First-principles data

| Formula | Symmetry | lab value | Theory | Lattice constant a [Å] | Lattice constant b [Å] | Lattice constant c [Å] |
|---|---|---|---|---|---|---|
| monoclinic CoGe | C2/m | a = 11.65, b = 3.807, c = 4.945 Å (on the paper's own axes) | r2SCAN meta-GGA | 11.6072 | 3.7146 | 4.8719 |